First-principles data

* Pt₂In (space group P6₃/mmc, #194), at a pressure of 15 GPa: DFT (PBEsol) volume 15.6 Å^3/atom
* SrBr₂ (strontium bromide) (space group P6₃/mmc, #194): SevenNet-l3i5 (machine-learned potential) volume 31.0 Å^3/atom; vs expt.: SrBr2 (P4/n): volume = 32.22 Å³/atom (diffraction)
* Ag2GeSSe2 (space group Cmc21), +2.4% biaxial strain in the (001) plane: DFT (PBEsol) volume 24.2 Å^3/atom
* CoPtAl₂ (space group P2₁, #4), +0.75% [100] uniaxial strain: PET-OMat-S (machine-learned potential) volume 13.6 Å^3/atom
* CsPbBr3 (space group R-3c): DFT (PBEsol) volume 39.4 Å^3/atom; vs expt.: CsPbBr3 (Pnma): volume = 39.66 Å³/atom (293 K, diffraction)
* TiCrP8 (space group C2): PET-OMat-S (machine-learned potential) volume 15.9 Å^3/atom
* Ti₂TaNbCo₄Al₄ (space group Cm, #8), -3% biaxial strain parallel to (001): PET-OMat-S (machine-learned potential) volume 13.7 Å^3/atom
* La₂Rh₄CuBi₃ (space group P4̄m2, #115): MACE-MPA-0 (machine-learned potential) (remark: doubtful: it relaxed to a cell whose proportions differ from the given one's by over 8%) volume 22.2 Å^3/atom
* NbSn₃SSe₇ (space group P3m1, #156): SCAN+rVV10 volume 24.9 Å^3/atom
* TiSn₃S₈ (space group R3̄m, #166): MACE-MPA-0 (machine-learned potential) volume 22.9 Å^3/atom
* B₂SbAs (space group Cm, #8), +1% [100] uniaxial strain: r2SCAN meta-GGA volume 16.0 Å^3/atom
* Nb2TaSiGe5 (space group C2): r2SCAN meta-GGA volume 15.8 Å^3/atom
* V3Ga3Al2 (space group Pmmm): mBEEF volume 14.0 Å^3/atom
* OsBi₆O₁₂ (space group R3̄, #148), at a pressure of 12 GPa: r2SCAN meta-GGA volume 13.8 Å^3/atom
* bismuthinite (bismuth(III) sulfide) (space group Pnma, #62), at a pressure of 4 GPa: rev-vdW-DF2 volume 23.1 Å^3/atom; vs expt.: Bi2S3 (Pnma) at ambient pressure: volume = 25.11 Å³/atom (diffraction)
* HfSe₂ (hafnium diselenide) (space group R3̄m, #166): PET-OMat-S+D3(BJ) (machine-learned potential) volume 24.5 Å^3/atom